Formula	Space group	System	Functional	Remark	Result	measured
Cu$_3$GaS$_4$	I$\bar{4}$2m	-	HSE06	-	average volume per atom 18.4 Å³ per atom	-
Cd$_2$GeI$_6$	R$\bar{3}$m	-	r2SCAN+rVV10	-	formation energy from the elements -0.58 eV atom⁻¹	-
Zn$_3$BeS$_4$	I$\bar{4}$2m	temperature: 300	Boltzmann equation in r2SCAN+rVV10	-	lattice thermal conductivity (κ$_{xx}$ + κ$_{yy}$ + κ$_{zz}$)/3 at 300 K (r2SCAN, BTE) 19.47 W/mK; minimum principal component of κ$_{ph}$(300 K) from the BTE at the r²SCAN level 19.30 W/mK; r2SCAN Boltzmann-transport lattice thermal conductivity anisotropy (highest/lowest direction) at 300 K 1.03; mean phonon Γ/ω (r2SCAN+vdW, 300 K) 0.7 %	-
SrS$_2$	I4/mcm	-	HSE06	-	theoretical band gap 2.34 eV	SrS2 (C2/c): band gap = 2.47 eV (nanostructure, diffuse reflectance)
K$_2$SrMgSb$_2$	Pmc2$_1$	-	r2SCAN's bands fitted to HSE06's (with spin-orbit coupling)	-	E$_g$ used (HSE06+SOC) 1.17 eV	-
BaTe$_2$	I4/mcm	-	r²SCAN	-	κ$_L$ along the highest-κ direction at 300 K (r2SCAN, BTE) 1.42 W/mK	-
ordered chalcopyrite ZnSnP$_2$	-	-	r2SCAN+rVV10	-	r2SCAN phonon thermal conductivity in the a direction at 300 K from Boltzmann transport theory 39.99 W/mK; b-axis lattice thermal conductivity at 300 K from the Boltzmann transport equation with r2SCAN 39.99 W/mK; κ$_L$ along c at 300 K (r2SCAN-BTE) 41.13 W/mK; cutoff MFP giving half of the total lattice thermal conductivity at 300 K by the BTE with the r2SCAN meta-GGA 440.4 nm; Tr(κ$_L$)/3 of the isotopically pure material at 300 K (BTE, r2SCAN functional) 46.51 W/mK; four-phonon (4ph) share of scattering among the phonons responsible for heat transport at 300 K from the Peierls–Boltzmann equation in r2SCAN 15.9 %	thermal conductivity = 4.2 W/(m K) (polycrystal, 300 K, flash thermal diffusivity)
ScZr$_2$Ga$_2$	P4/mbm	-	r²SCAN	-	average volume per atom 20.0 Å³ per atom	-
AlSiO$_3$	P$\bar{3}$1m	-	HSE06 with independent particles	-	Abbe number from the HSE06 band structure 64.4; ε$_∞$ (HSE06-IPA) 2.81; HSE06 absorption coefficient at 248 nm 0 per μm	-
MgPd$_7$Au$_4$	P$\bar{1}$	-	PBEsol	-	magnetic moment 0.00 μB per atom	-
Ni$_2$Ge	P6$_3$/mmc	(11$\bar{2}$0) face, no spin	r²SCAN	-	work function φ 4.94 eV	-
samarium palladium germanide SmPd2Ge	No. 62	-	r²SCAN	-	average volume per atom 18.7 Å³ per atom	-
Li2BaPbO4	I-42m	-	PBE0	-	theoretical direct band gap 3.95 eV; ρ 6.07 g/cc; energy relative to competing phases 41 meV per atom	-
Ba$_7$SiN$_6$	Pbcn	-	HSE06	-	theoretical direct band gap 1.87 eV	-
TlIn5S7	P21/m	-	AMSET without the carriers' screening of phonons (r2SCAN's bands fitted to HSE06's, with spin-orbit coupling)	-	relative contribution of polar optical phonons to electron scattering in the pure crystal at 900 K 98 %; best-to-worst-axis S²σ ratio at 900 K from AMSET, at the electron concentration that maximizes the best-axis S²σ 13.0; maximum n-type power factor along the best axis at 900 K (AMSET) 15.4 μW/(cm K²); n-type electrical conductivity from AMSET at a carrier density of 10¹⁹ cm⁻³ and T = 900 K 14 S/cm; AMSET-calculated mobility at 900 K for an electron concentration of 10¹⁹ cm⁻³ 8 cm²/Vs	-
PbSb$_2$Te$_4$	R$\bar{3}$m	-	r²SCAN	the doped crystal may be unstable	r2SCAN electron-phonon coupling constant λ at a doping of 0.05 electrons per atom 0.77; logarithmic average phonon frequency ω$_{log}$ at a doping of 0.05 electrons per atom in r2SCAN 6.1 meV; superconducting T$_c$ from an anisotropic r2SCAN calculation with 0.05 extra electrons/atom 3.2 K; r2SCAN superconducting transition temperature at a doping of 0.05 electrons per atom 3.2 K	-